According to r2SCAN, a Se-on-P substitution (Se_P) in ordered NbAs0.75P0.25 (space group Cm, no. 8) (1 out of 6) has a substitution energy of 0.53 eV. According to rev-vdW-DF2, TiPbTe3 (space group R3m, no. 160) has a ΔHf of -0.48 eV atom⁻¹. At the PBE+D3(BJ) level, a sheet of VSnS4 (space group P2/m) (1 layer) shows a work function of 5.95 eV. According to HSE06@PBE, ZrS2 (space group P21/c, no. 14) has a theoretical electronic band gap of 1.55 eV. As measured, ZrS2 (phase not stated) has a band gap of 1.68 eV (single crystal, 298 K, indirect, E perpendicular to c, optical transmission). According to LDA, a (11-20) slab of ordered Ga0.6Al0.4Sb (space group R3m, no. 160) (8.8 Å thick film) has a CBM depth below vacuum of 4.14 eV. At the PET-OMAD-S (machine-learned potential) level, epsilon-Sn2Au shows a ΔHf of -0.17 eV atom⁻¹. Measurements on it find a formation enthalpy of -10.14 kcal/mol (298.15 K). According to PBEsol, Bi substituting for Pd in K2PdCl4 (space group P4/mmm) (1 in 4) has a theoretical widest band gap in the vicinity of the Fermi level of 1.544 eV and a theoretical ε(lowest unoccupied) − ε(highest occupied) of 0.000 eV. Experimentally, undoped K2PdCl4 (P4/mmm) has an optical gap of 1.83 eV (single crystal, 8 K, optical absorption). At the PBEsol level, a Ru-on-Fe substitution (Ru_Fe) (site 2 of 2) in C14 Laves phase Fe2Ta (4.17% Ru-doped) (remark: doubtful) shows a DOS within ~0.4 eV of EF of 1.262 states/eV per atom, a spin polarization P close to the Fermi level of -0.79 %, a total magnetic moment per cell of 5.758 μ_B and a largest atomic spin magnetic moment of 0.869 μ_B. According to PW91, NiPt2Co (space group Pmmm, no. 47) has a theoretical electronic band gap of 0.00 eV. At the PBE level, a (001) slab of Bi2Fe2CuAu (space group P-4m2, no. 115) (22.7 Å thick film) shows an E_surf of 0.45 J m⁻². According to PBE, Hf3Si3N8 (space group R3, no. 146) has a lattice constant a of 9.267 Å and a c-axis length of 6.713 Å. At the PBE+D4 level, GaP shows a G_Hill of 53.65 GPa, a Young's modulus (Voigt–Reuss–Hill average) of 133.2 GPa, a C11 of 135.5 GPa, a C12 of 61.17 GPa, a C44 of 68.65 GPa and a VRH Poisson's ratio of 0.242. Measurements on GaP (F-43m) find a shear modulus of 56.5 GPa, a Young's modulus of 140 GPa, a C11 of 141.2 GPa (cubic ZnS structure), a C12 of 62 GPa (cubic), a C44 of 70.47 GPa (zincblende, single crystal, 300 K, n-type, 1-8e16 cm-3) and a Poisson's ratio of 0.31 (single crystal). According to rev-vdW-DF2, a two-dimensional crystal of ordered GeS0.5Se0.5 (space group P21/m, no. 11) (2 layers thick) has a theoretical electronic band gap of 1.13 eV. Experimentally, bulk GeS0.5Se0.5 (alloy, Pnma) has a band gap of 1.38 eV (polarised absorption and photoreflectance). At the HSE06@PBE level, a (100) slab of GaPO4 (space group I-4, no. 82) (7.4 Å thick film) shows a CBM depth below vacuum of 4.88 eV. According to PBE, a (11-20) surface slab of Al2CaSi2 (thickness ~8 Å, Sr replacing the outermost Ca atoms) has an average nearest-neighbor distance ⟨dNN⟩ of 2.588 Å, a geometric thickness (center to center of the outermost atoms) of 6.576 Å and a distance from a substituted site to the nearest host atom in the film of 3.075 Å. At the Stillinger-Weber (force field) level, Zn6Te5Se (space group P-4m2) shows a G_Hill of 22.91 GPa, a Young's modulus (Voigt–Reuss–Hill average) of 60.68 GPa, a C11 of 89.42 GPa, a C12 of 38.18 GPa, a C13 of 45.53 GPa and a C33 of 81.36 GPa. According to WC, a neutral Pd monovacancy (V_Pd) in PdPt3Si4 (space group Pm, no. 6) (simulation box of 32 atoms) has a DOS within ~0.4 eV of EF of 0.250 states/eV per atom. According to PBEsol, a (100) slab of α-Ir2CeSi2 (8.1 Å thick film) (remark: doubtful) has a DOS within ~0.2 eV of EF of 1.261 states/eV per atom. At the PBEsol level, a (110) slab of zincblende GaN (space group F-43m, no. 216) (8.1 Å thick film) shows an ionization energy of 5.80 eV. In experiments on GaN (P63mc), the ionisation energy is 7.5 eV (p-type; sum of electron affinity and band gap). According to PBEsol, Ba3TiMoO8 (space group R3m) has a lattice constant a of 5.900 Å, a c-axis length of 21.33 Å, a ρ of 5.296 g/cm^3 and an average nearest-neighbor distance ⟨dNN⟩ of 1.974 Å. At the r2SCAN+rVV10 level, a two-dimensional crystal of TiOCl (space group Pmmn, no. 59) (2 layers thick) (remark: doubtful) shows a work function of 5.12 eV. At the r2SCAN level, neutral Sb on the In site (Sb_In) (site 6 of 6) in In6AsSb5 (space group P3m1, no. 156) (simulation box of 36 atoms) (remark: doubtful) shows a total magnetic moment per cell of 0.223 μ_B and a largest atomic spin magnetic moment of 0.032 μ_B. At the PBE level, CsSbWO6 (space group Imma) shows a theoretical electronic band gap of 2.77 eV. According to LDA, neutral Bi on the Zn site (Bi_Zn) in BiZnK (space group P4/nmm, no. 129) (24-atom supercell, referenced to the pure elements) (remark: doubtful: it includes the strain energy of another functional's geometry) has an energy of formation of 0.46 eV. At the PET-OMat-S (machine-learned potential) level, a (010) slab of AlGaScN3 (space group Imm2, no. 44) (4.4 Å thick film) shows an E_surf of 0.87 J m⁻². At the PBEsol level, a P-on-O substitution (P_O) (site 4 of 8) in Ti2ZrHfO8 (space group Pmm2, no. 25) (1 out of 16) shows a total magnetic moment per cell of 1 μ_B and a largest atomic spin magnetic moment of 0.335 μ_B. According to PBEsol, a neutral Bi vacancy in Ni6AlBi (space group P4/mmm) (32-atom cell, from the pure elements) has an energy of formation of 2.30 eV. At the PBE level, a (100) slab of ordered Hf0.5Zr0.5O2 (space group Pmmn, no. 59) (5.4 Å thick film) shows an ionization energy of 4.72 eV. At the PBEsol level, a (11-20) slab of AlIn2Sb3 (space group P3m1, no. 156) (4.5 Å thick film) shows a theoretical smallest valence-to-conduction band gap at the same k-point of 1.318 eV. According to LDA, Ge3Hf3N8 (space group C2, no. 5) has a cell volume per atom of 12.1 Å³ per atom. At the WC level, a (001) surface slab of MgO (film thickness ~10 Å) shows an ionization energy of 5.11 eV. At the LDA level, an As-on-Se substitution (As_Se) (site 5 of 5) in Sn3SSe5 (space group P3m1, no. 156) (1 out of 20) (remark: doubtful) shows a total magnetic moment per cell of 0.335 μ_B and a largest atomic spin magnetic moment of 0.139 μ_B.